DFT results

Crystal & Symmetry & Case & Theory & Remark & Net magnetic moment [μB/atom] & experimental value \\
\hline
Fe2Co3Pd & No. 99 & on the lattice of Fe2Co3Ni & PBEsol & - & 1.6 & - \\
ZnFeSe2 & No. 115 & - & r2SCAN-L & not the ground state & 1.0 & - \\
1T-VSe2 & - & -1.6% biaxial strain in the (0001) plane & MN15-L & - & 0.4 & - \\
Ir2Au & No. 227 & - & r²SCAN & - & 0.5 & - \\
NbMnRuIr & No. 216 & +1% biaxial strain in the (111) plane & HSE12s & - & 1.2 & - \\
CoPdNi2 & R3m & +1.2% biaxial strain in the (0001) plane & r²SCAN & - & 0.9 & - \\
GdScO3 & No. 62 & +3% uniaxial strain along [100], other dimensions held & PBEsol & - & 1.4 & - \\
ZnNi5V4O16 & No. 12 & - & LDA+U & - & 0.4 & - \\
MgTi2Pt2 & No. 71 & on the lattice of MgSc2Pt2 & AM05 & - & 0.1 & - \\
Mn2CoSn & F-43m & +2.4% uniaxial strain along [111], other dimensions held & revTPSS & - & 2.1 & unstrained Mn2CoSn (F-43m): saturation moment per atom 0.745 μB (polycrystal, 5 K, SQUID) \\
VIr & No. 221 & - & MS1 & - & 0.8 & - \\
NbAl2Mn3 & P4/mmm & - & LDA (VWN) & doubtful: the result may owe much to the strain of another method's geometry & 0.8 & - \\
CoPd5 & No. 189 & - & PBEsol & - & 0.6 & - \\
Li2ReBr6 & No. 148 & - & BEEF-vdW & not the ground state & 0.3 & - \\
Cs2PuCl6 & No. 164 & +0.8% biaxial strain in the (11-20) plane & PBE0 & - & 0.4 & - \\
MnZn3Te4 & No. 111 & +1.6% biaxial strain in the (110) plane & revM11 & - & 0.0 & - \\
B35 FeGe & - & -2.4% uniaxial strain along [1-100] & PBEsol+SOC & - & 0.7 & unstrained FeGe (B20, P213): saturation moment per atom 0.5 μB (bulk, field-saturated helimagnet) \\
MnFe7 & No. 225 & - & r2SCAN+rVV10 & - & 2.9 & - \\
antiperovskite Mn4N & No. 221 & +0.5% uniaxial strain along [001] & HSE06 & - & 3.1 & unstrained Mn4N (ε, Pm-3m): saturation moment per atom 0.234 μB (77 K) \\
Sc4TiVPd6 & C2/m & - & LDA & - & 0.3 & - \\
PtNi3O6 & No. 146 & - & r2SCAN+rVV10 & - & 0.0 & - \\
V2TaCrNb2C6 & C2 & - & r2SCAN+SOC & not the ground state & 0.2 & - \\
Fe2Co & No. 139 & at 4 GPa & PBEsol+SOC & - & 2.3 & - \\
NiO & R-3m & -2.25% uniaxial strain along [11-20] & LDA & - & 0.0 & - \\